DFT results

Compound & Space group & System & Theory & Remark & Highest zone-center phonon [cm-1] & lab value \\
\hline
C2 V1 Zr1 & R$\bar{3}$m & - & PBEsol & without LO-TO splitting & 692 & - \\
ordered Sc$_{0.5}$In$_{0.5}$N & R$\bar{3}$m & under uniaxial strain of +2.4% in the [1$\bar{1}$00] direction & PBE & without LO-TO splitting & 555 & - \\
cubic strontium titanium trioxide & Pm$\bar{3}$m & - & PBE & without LO-TO splitting & 509 & highest zone-centre phonon = 544 cm⁻¹ (cubic perovskite, single crystal, 300 K, infrared ellipsometry) \\
I1 La1 S4 Sc2 & P4/mmm & - & r2SCAN & without LO-TO splitting & 308 & - \\